Calculated properties

crystal & space group & functional & volume [Å³ per atom] & experimental value \\
\hline
AgTaSiO5 & Cc & r2SCAN meta-GGA & 12.6 & - \\
Li7Si2 & R-3m & DFT (PBEsol) & 14.0 & - \\
ScI3Cl2 & C2/c & r2SCAN+rVV10 & 38.4 & - \\
D022 HfAl3 & - & r2SCAN+rVV10 & 16.9 & - \\
MgPdF6 & R-3 & DFT (PBEsol) & 12.2 & volume 12.06 Å³/atom (diffraction) \\
ThPt2Si2 & I4/mmm & r2SCAN meta-GGA & 18.0 & - \\
MgNiAsH & P-6m2 & r2SCAN meta-GGA & 12.1 & - \\
Hf3SbTe3 & P63/m & DFT (PBEsol) & 28.6 & - \\
AgSbTe2 & P3m1 & HSE06 hybrid DFT & 31.6 & AgSbTe2 (P4/mmm): volume 27.91 Å³/atom (293 K, diffraction) \\
MnGe3Se4 & R3m & r2SCAN+rVV10 & 21.7 & - \\
Ba2BiInS5 & Cmc2_1 & r2SCAN+rVV10 & 27.2 & volume 27.36 Å³/atom (293 K, diffraction) \\
γ-InSe & R3m & optB86b-vdW & 29.7 & - \\
LiCN & Pnma & r2SCAN meta-GGA & 17.5 & volume 17.69 Å³/atom (diffraction) \\
K2Ta2WO9 & P31m & r2SCAN meta-GGA & 13.3 & - \\
Ca3In & Pm-3m & DFT (PBEsol) & 31.8 & - \\
Pb2OF2 & P-4m2 & r2SCAN meta-GGA & 19.3 & Pb2OF2 (P42/nmc): volume 19.02 Å³/atom (diffraction) \\
Rb2(N3)Br & I4/mcm & r2SCAN meta-GGA & 24.1 & - \\
Rh2H3 & P-3m1 & r2SCAN meta-GGA & 7.3 & - \\
Ba2YPaO6 & R-3 & r2SCAN meta-GGA & 16.8 & - \\
Cs2ReI6 & Fm-3m & r2SCAN+rVV10 & 41.1 & - \\
Cs2KAsF6 & Fm-3m & r2SCAN+rVV10 & 19.2 & - \\
Bi2InPSe3 & P3m1 & rev-vdW-DF2 & 28.5 & - \\
Ta3TeSe5 & P3m1 & r2SCAN meta-GGA & 24.0 & - \\
Mg3NbO4N & P1 & r2SCAN meta-GGA & 10.9 & - \\